Within r2SCAN, CaPtSiO5 (C2/c) is found to have an E_form of -2.23 eV atom⁻¹.
Within HSE06, Zn2GaPN4 (I-4) is found to have a net spin moment of 0.00 Bohr magnetons per atom.
Within r2SCAN, the Nb-Ir compound Nb3Ir5 (P4/mmm) is found to have a mass per unit volume of 16.78 g/cm3, an E_compound − E_competing phases of 42 meV/atom, a cohesive energy (E_coh) of 7.46 eV atom⁻¹ and a total DOS at the Fermi energy of 0.52 per eV per atom.
The (20-1) surface plane of ytterbium iridium carbide Yb3IrC4 (C2/m) was studied in r2SCAN+rVV10, where its surface formation energy equals 1.43 J m-2.
Within r2SCAN, PbTaO2N (P31) is found to have an ε∞ (r2SCAN) of 7.55.
Within HSE06, CuTaS3 (Pnma) is found to have a calculated energy band gap of 1.15 eV. Measurements on it find a band gap of 1.24 eV (photoluminescence).
Within r2SCANh, Mg6Ge9N16 (P1) is found to have an E_form of -0.56 eV atom⁻¹.
the zinc tantalum oxide Zn4Ta2O9 (P-3c1) was studied in r2SCAN, where its E_form equals -2.30 eV atom⁻¹.